Computed values

At the HSE06@PBE level, ordered Ge0.25Si0.75O2 in #12 (+0.5% biaxial strain in the (100) plane) shows a computed band gap Eg of 5.43 eV.

At the PBE0@PBE level, W2Mo2Se7Te in #6 (-1% biaxial strain in the (001) plane) shows a computed direct band gap of 2.015 eV.

According to RPBE, rhombohedral AgSbTe2 (remark: doubtful: it includes the strain energy of another functional's geometry) has a formation enthalpy of -0.04 eV atom⁻¹. Experiment gives AgSbTe2 (Fm-3m) a formation enthalpy of -44.5 kJ/mol (298 K, EMF).

At the PBE+D3(BJ) level, ordered Bi2S1.5Te1.5 in #160 (-1% uniaxial strain along [1-100]) shows a length of lattice vector a of 4.159 Å, a lattice parameter c of 57.88 Å, a ρ of 7.508 g/cm³, an avg. NN distance rNN of 2.946 Å, a min. Te–1NN distance of 3.013 Å and a distance from Te to its farthest first-shell neighbor of 3.031 Å.

At the PET-OMat-S (machine-learned potential) level, Hf3Nb3C2N4 in Cm shows a Hill shear modulus of 145.5 GPa, an E_VRH of 368.1 GPa, an E_rel (reference: C2/m ordering, 50% unlike pairs) of -6.491 meV/atom, a Poisson's ratio (Hill) of 0.265, a polycrystalline longitudinal sound velocity of 6.519 km s⁻¹ and a transverse elastic wave velocity in the polycrystal of 3.688 km s⁻¹.

At the GFN1-xTB (tight binding) level, Si2GeSn in Pm shows a volume of 23.5 Å^3/atom.

At the PBEsol level, titanium vanadium carbide (Ti2VC3) in #71 (-1% biaxial strain in the (100) plane) shows a computed band gap Eg of 0.00 eV.

According to MACE-MPA-0 (machine-learned potential), spinel FeCr2O4 has a volume of 11.1 Å^3/atom. In experiments on FeCr2O4 (Fd-3m), the volume is 10.50 Å³/atom (diffraction).

According to PBE, beryllium zinc oxide (Be5ZnO6) in #8 has a formation enthalpy of -2.47 eV atom⁻¹.

At the PBE level, InAl3O6 in Cm shows a formation enthalpy of -2.49 eV atom⁻¹.

According to PBEsol, scandium yttrium nitride (ScYN2) in #123 has a volume of 12.8 Å^3/atom.

According to PET-OMat-S (machine-learned potential), calcium manganese iron phosphide (CaMnFeP2) in #119 (+2% biaxial strain in the (001) plane, other dimensions held) has an E(ε) − E(0) of 9.889 meV/atom and a mean in-plane normal stress in the tension-positive convention of 5.139 GPa.

At the PBEsol level, Ca3Ag3PAs2 in #174 (+1.2% biaxial strain in the (0001) plane) shows a volume of 20.4 Å^3/atom.

According to WC, a sheet of zirconium sulfide (ZrS2) (-1.5% uniaxial strain along a shortest lattice vector) has a computed direct band gap of 1.488 eV.

According to r²SCAN, Ti4CrN5 in I4/m has a near-Fermi-level density of states (DOS, window half-width ≈ 0.2 eV) of 0.436 states/eV per atom, a spin polarization near EF of 9.52 % and a largest single-site spin moment (m_max) of 2.608 μB.

At the GFN1-xTB (tight binding) level, gold silver chloride (AuAg5Cl6) in #146 (remark: without LO-TO splitting) shows a maximum zone-center phonon frequency (no LO-TO splitting) of 230 1/cm.